First-principles data

Within GGA-PBE, a CrB-type strontium monosilicide(001) slab in Cmcm, no. 63 (10.1 Å film) is found to have a mean nearest-neighbour distance of 2.833 Å, a slab thickness between the outermost nuclei of 8.670 Å and a separation of the closest pair of atoms of 2.394 Å.
Within r2SCAN+D3(BJ), Y2O3 (yttria) in Pbcn, no. 60 is found to have a theoretical band-gap energy of 4.9 eV. Experimentally, Y2O3 (Ia-3) has a band gap of 5.6 eV (approximate value).
A 2D slab of 2H-tungsten ditelluride (1 layer) was studied in HSE06, where its valence band maximum below the vacuum level equals 5.0 eV.
A (110) film of MnFePdSi (about 8 Å thick) was studied in GGA-PBEsol, where its electronic DOS in a window of about ±0.2 eV centered on the Fermi energy equals 0.723 states/eV per atom, its DOS spin polarization near EF equals 13.43 % and its largest local magnetic moment (spin contribution) equals 3.543 μ_B.
Mn3CoB4 in Pm was studied in SevenNet-0 (machine-learned potential), where its volume equals 8 Å³/atom.
N substituting for O (site 10 of 12) in WMo3O12 in Pm (8.33% N) was studied in HSEsol, where its net spin magnetisation per cell equals 1 μ_B and its largest local magnetic moment (spin contribution) equals 0.714 μ_B.
The neutral C_{i} defect in monoclinic barium bismuthate in C2/m, no. 12 (30-atom cell, from the pure elements) was studied in GGA-PBE, where its E_form equals 1.0 eV.
GeO2Pb in Pc, no. 7 was studied in rev-vdW-DF2, where its mh* (harmonic average over directions) equals 1.546 m0.
A 2D slab of Se4SnZr in P2/m, no. 10 (2 layers) was studied in PBE+D3(BJ), where its mean nearest-neighbour distance equals 2.690 Å, its thickness t measured between outermost atomic centres equals 9.313 Å and its average layer spacing d_avg equals 6.101 Å.
The Sb_{Ge} defect (site 1 of 2) in Ge2HfO8Ti in I-4m2, no. 119 (1 in 4) was studied in GGA-PBE, where its a-axis length equals 6.553 Å, its c lattice constant equals 6.665 Å, its average distance from the dopant site to its 4 nearest neighbors equals 2.004 Å and its change in average atomic volume equals 5.624 %.
Within LDA, a PbTi3(0001) slab in P63/mmc, no. 194 (7.0 Å film) is found to have a mean nearest-neighbour distance of 2.816 Å, a slab thickness between the outermost nuclei of 5.340 Å and a separation of the closest pair of atoms of 2.785 Å.
an Al2As3In2P(010) slab in Cm, no. 8 (8.2 Å film) was studied in PBEsol+D3, where its valence band maximum below the vacuum level equals 5.2 eV.
Within SCAN, a (100) surface slab of LaGaO3 (lanthanum gallate) (about 8 Å thick) is found to have an electron affinity of 3.1 eV.
Within LDA, the Sr_{Y} defect in C14 Mg2Y in P63/mmc, no. 194 (8.33% Sr) is found to have an electronic DOS in a window of about ±0.4 eV centered on the Fermi energy of 1.087 states/eV per atom.
Within GGA-PBE, a KSScTe(11-20) slab in R3m, no. 160 (8.1 Å film) is found to have a theoretical lowest direct band-gap energy E_dir of 1.597 eV.
Within GGA-PBEsol, Hf2ZrTa3N6 in P3m1 is found to have an electronic DOS in a window of about ±0.4 eV centered on the Fermi energy of 0.296 states/eV per atom, a polycrystalline shear modulus in the Voigt-Reuss-Hill approximation of 175.7 GPa, an E_VRH of 444.3 GPa, an elastic stiffness c11 of 578.2 GPa, an elastic stiffness c12 of 180.0 GPa and an elastic stiffness c13 of 181.6 GPa.
an ordered Ba0.5Sr0.5Si2(110) slab in C2221, no. 20 (6.7 Å film) was studied in r2SCAN+SOC (remark: doubtful: it includes the strain energy of another functional's geometry), where its surface energy γ equals 0.9 J/m^2.
PtS2 (platinum disulfide) in P-3m1, no. 164 was studied in PET-OMAD-S (machine-learned potential) (remark: doubtful: it includes the strain energy of another functional's geometry), where its ΔEf equals -0.4 eV atom⁻¹. Experimentally, it has a formation enthalpy of -26 kcal/mol (298 K).
The Ga_{Bi} defect (site 2 of 4) in a sheet of ordered Bi2S0.5Se2.5 (1 in 8) was studied in PBE0@PBE, where its theoretical max. energy gap near EF equals 2.188 eV and its theoretical HOMO-LUMO gap equals 2.188 eV.
The Al_{Pb} defect in GePb in F-43m, no. 216 (25% Al) was studied in TPSS, where its electronic DOS in a window of about ±0.4 eV centered on the Fermi energy equals 0.305 states/eV per atom.
SiSe2 in Ibam was studied in PET-OMAD-S+D3(BJ) (machine-learned potential), where its ΔEf equals -0.4 eV atom⁻¹. In the lab, it shows a formation enthalpy of -180 kJ/mol (298 K, thermochemical tables).
Within GGA-PBEsol, a CoNi(10-10) slab in R-3m, no. 166 (4.9 Å film) is found to have a mean nearest-neighbour distance of 2.375 Å, a slab thickness between the outermost nuclei of 4.066 Å and a separation of the closest pair of atoms of 2.350 Å.
Within PW91, ordered PdGe0.5Si0.5 in P21, no. 4 (remark: doubtful: it includes the strain energy of another functional's geometry) is found to have a ΔEf of -0.3 eV atom⁻¹.
Within MACE-MPA-0 (machine-learned potential), beta-NaFeO2-type zinc germanium nitride is found to have a volume of 12 Å³/atom. In the lab, it shows a volume of 11.40 Å³/atom (diffraction).
The (001) surface of Nb3Mo4 in C2/m (14.2 Å film) was studied in GGA-PBE, where its electronic DOS in a window of about ±0.2 eV centered on the Fermi energy equals 0.793 states/eV per atom.
A sheet of 2H-WS2 in P63/mmc (1 layer) was studied in PET-OMAD-S+D3(BJ) (machine-learned potential), where its cleaving energy equals 0.9 J/m^2.
Within GGA-PBE, ClF5Li6 in P2/m, no. 10 is found to have an a-axis length of 5.699 Å, a unit-cell edge length b of 2.982 Å and a c lattice constant of 7.314 Å.
Ta substituting for W (site 3 of 3) in W3Mo2N5 in Cm (16.7% Ta) was studied in GGA-PBEsol (remark: doubtful: the cells may differ in a second way, such as a distortion that only some of them made, so their differences needn't come from the stated change), where its electronic DOS in a window of about ±0.4 eV centered on the Fermi energy equals 0.489 states/eV per atom.
Al substituting for Sn (site 2 of 2) in MgCdSn2O6 in R3 (25% Al) was studied in GGA-PBEsol, where its net spin magnetisation per cell equals 1.001 μ_B and its largest local magnetic moment (spin contribution) equals 0.109 μ_B.
Within LDA, the Ge_{Ga} defect (next to 1 Ga and 3 S) in Ga3InSSe3 in P3m1, no. 156 (1 in 12) (remark: doubtful: the moment doesn't fit the electron count, so bands are partly filled on this k-mesh) is found to have a net spin magnetisation per cell of 0.610 μ_B and a largest local magnetic moment (spin contribution) of 0.108 μ_B.
Within optB86b-vdW, a 2D slab of MoS3SeW in Pm, no. 6 (1 layer) is found to have a theoretical band-gap energy of 1.7 eV.
Within GGA-PBE, the (110) surface of SnGeO4 in I41md (4.7 Å film) is found to have a valence band maximum below the vacuum level of 8.2 eV.